First-principles data

At the PBEsol level, ZrTi3Si2Ge2 (space group Pm) shows a formation energy per atom of -0.78 eV atom⁻¹.
According to PBEsol, ordered Al0.25Ga0.75Bi (space group P-43m) has a formation energy per atom of 0.07 eV atom⁻¹.
At the PBE0@PBE level, Ge3Si3N8 (space group Imm2) (+3% biaxial strain in the (001) plane) shows a theoretical smallest valence-to-conduction band gap at the same k-point of 3.785 eV.
At the PBEsol level, IrCo5 (space group Cmmm) shows a unit cell dimension a of 3.546 Å, a cell length b of 10.52 Å, a length of lattice vector c of 3.550 Å, a volumetric mass density of 12.21 g/cm^3, a mean nearest-neighbour distance of 2.456 Å and a shortest center-to-vertex distance in the Co coordination polyhedron of 2.429 Å.
At the PBE+D3(BJ) level, SnSSe (space group P3m1) (keeping the GeSSe lattice) shows a Hill shear modulus of 33.16 GPa, a VRH Young's modulus of 86.39 GPa, a single-crystal elastic constant C12 of 63.40 GPa, a single-crystal elastic constant C13 of 34.90 GPa and a single-crystal elastic constant C33 of 83.42 GPa.
According to PBEsol, TiNb2CN2 (space group Imm2) (uniaxial [001] strain of +1.5%) has a volume of 10.4 Å^3/atom.
According to LDA, Y3BiO4Se2 (space group Amm2) (-1% biaxial strain parallel to (010)) has a hole effective mass (harmonic mean over directions) of 0.561 m_e, a total energy per atom referenced to zero strain of 2.057 meV per atom and a mean biaxial stress (tension positive) of -1.981 GPa.
As measured, HgTe (F-43m) has a band gap of 0 eV (a semimetal, at an unstated temperature). At the HSE06 level, cinnabar-type HgTe shows a theoretical smallest valence-to-conduction band gap at the same k-point of 1.083 eV.